Crystal, Symmetry, System, Theory, Remark, Calculated band gap [eV], lab value
ordered BiSbSe1.5Te1.5, -, atomically thin sheet, hybrid DFT (HSE06), -, 1.17, -
Cs2Tl2Br3F3, R3m, -, DFT (PBE), -, 1.96, -
ordered Ga0.25Al0.75N, "P3m1, no. 156", -1.6% [0001] uniaxial strain, GW (G0W0@PBE), "doubtful: the step to a band edge, which was taken from another method's bands, may not hold here", 4.99, "Ga0.25Al0.75N (alloy, wurtzite, P63mc): band gap 5.25 eV (film, 300 K, deep-UV photoluminescence)"
ScAuO2, "P6_3/mmc, no. 194", "(0001) biaxial strain, ε_∥ = +3%, ε_⊥ = 0", hybrid DFT (HSE06), "doubtful: the step to a band edge, which was taken from another method's bands, may not hold here", 3.35, -
MnGe2, "I4/mcm, no. 140", -, revPBE, -, 0.00, -
VMoN2, Pmm2, -, DFT (PBE), -, 0.00, -
MoMnN2, "P-6m2, no. 187", -, DFT (r2SCAN), doubtful: so small a gap may close between the k-points, 0.06, -
Nb2Se2STe, -, sheet, hybrid DFT (HSE06), -, 0.00, -
ordered SnS0.6Se1.4, "Cm, no. 8", "(010) biaxial strain, ε = +2.4%", DFT (LDA), -, 0.42, -
Zr6TiTe2, P-62m, -, hybrid DFT (HSE06), -, 0.00, -
ordered Ba0.5Sr0.5TiO3, "Fm-3m, no. 225", -1% [001] uniaxial strain, DFT (PBE), -, 1.73, "Ba0.5Sr0.5TiO3 (alloy, Pm-3m): optical gap 3.05 eV (film, spin-coated at 5500 rpm on Si, annealed at 850 C, Tauc plot from reflectance)"
GaS, "P-6m2, no. 187", -, HSE06@PBE, -, 2.37, GaS (P63/mmc): band gap 2.5 eV
Be4ReGa, F-43m, "+3% uniaxial strain along [111], other dimensions held", vdW-DF, -, 0.00, -
ReWS3Se, "P3m1, no. 156", -, vdW-DF, -, 0.00, -
NbScSr2O6, "P4/mmm, no. 123", -, DFT (PBEsol), -, 0.78, -
Sn5Ba, "P6/mmm, no. 191", -, DFT (PBEsol), -, 0.00, "band gap 0 eV (a metal, no gap)"
wurtzite InP, -, -, hybrid DFT (HSE06), -, 1.32, "InP (P63mc): band gap 1.42 eV (nanostructure, 300 K, photoluminescence)"
MoW4Nb3, "Cmm2, no. 35", "(001) biaxial strain, ε = -2%", DFT (PBE), -, 0.00, -
IrTaSi2, "Pmn2_1, no. 31", -, DFT (r2SCAN), -, 0.00, -
ordered Na2AuSb0.5As0.5, "Amm2, no. 38", "(100) biaxial strain, ε = +0.75%", HSE06@PBE, -, 0.75, -
Zr2HfGeO8, "Amm2, no. 38", -, PBE0@PBE, -, 4.96, -
GaScY2Ba4Se10, "Cm, no. 8", -, hybrid DFT (HSE06), -, 2.01, -
ordered In0.5Sc0.5N, "P3m1, no. 156", 12 GPa, hybrid DFT (HSE06), -, 1.59, -
NaK2Cl3, "I4/mmm, no. 139", "(001) biaxial strain, ε = -3%", HSE06@PBE, -, 6.30, -